DFT results

We ran PET-OMat-S (machine-learned potential) on OsC$_2$ (space group Pmmn, orthorhombic) and found that its energy of formation is 0.86 eV/atom.

When RuFeNiAl (space group F-43m, cubic) (-0.8% uniaxial strain along [111]) is calculated with MACE-MPA-0 (machine-learned potential), the volume is 12.8 Å³/atom.

Experiment gives TaN (P-6m2) a bulk modulus of 351 GPa (powder, in situ high-pressure X-ray diffraction). When θ-TaN (space group P-6m2, hexagonal) is calculated with r2SCAN, the bulk modulus is 361 GPa.

We ran HSE06 on a sheet of Fe2AsCl (remark: doubtful: this k-mesh is coarse for a metal) and found that its work function is 5.20 eV.

When Al3In (space group I4/mmm) (+1% biaxial strain in the (001) plane) is calculated with PBEsol, the density of states within about 0.2 eV of the Fermi level is 0.438 states/eV per atom and the mean Fermi velocity is 13.59 10⁵ m/s.

When CaSO$_4$ (space group F-43m, cubic) (-2% uniaxial strain along [111]) is calculated with PBEsol+D3(BJ), the calculated band gap is 5.45 eV.

When SnSi5C6 (space group P3m1) (+2.4% uniaxial strain along [0001], other dimensions held) is calculated with PBE, the calculated band gap is 0.72 eV.

As measured, Se (P3221) has a smallest direct gap of 1.95 eV (at an unstated temperature). When trigonal Se is calculated with PBE, the calculated smallest direct gap is 0.503 eV.

When MnCdZn$_2$O$_4$ (space group Pm, monoclinic) is calculated with PBE, the density of states within about 0.2 eV of the Fermi level is 0.116 states/eV per atom, the spin polarisation near the Fermi level is 72.93 % and the largest spin moment on one atom is 4.249 μB.

We ran PBEsol on Mg$_5$Co$_9$P$_7$ (space group P-6, hexagonal) (+1% uniaxial strain along [0001]) and found that its lattice constant a is 9.065 Å, its lattice constant c is 3.607 Å, its density is 5.621 g/cm³, its mean distance to the nearest neighbour is 2.276 Å, its shortest distance from Mg to its first shell of neighbours is 2.467 Å and its longest distance from Mg to its first shell of neighbours is 3.130 Å.

We ran LDA on SnTiMoTe$_6$ (space group Cm, monoclinic) (-0.5% biaxial strain in the (001) plane) and found that its density of states within about 0.2 eV of the Fermi level is 0.507 states/eV per atom.

We ran PBE+D3(BJ) on demicheleite-(Br) (BiSBr) (+3% biaxial strain in the (100) plane) and found that its mean electron mass is 0.41 m_e.

We ran LDA on rock-salt SnAs (space group Fm-3m, cubic) and found that its density of states within about 0.2 eV of the Fermi level is 0.327 states/eV per atom and its mean Fermi velocity is 14.58 10⁵ m/s.

When BiSbSeTe$_2$ (space group R3m, rhombohedral) is calculated with HSE06, the calculated band gap is 0.25 eV.

When Al$_4$As$_3$PO$_{16}$ (space group I-4, tetragonal) (+1.5% uniaxial strain along [001]) is calculated with HSE06@PBE, the calculated smallest direct gap is 6.278 eV.

When Ba$_2$O$_6$RuSn (space group #225) is calculated with PBE, the density of states within about 0.2 eV of the Fermi level is 0.482 states/eV per atom and the largest spin moment on one atom is 1.472 μB.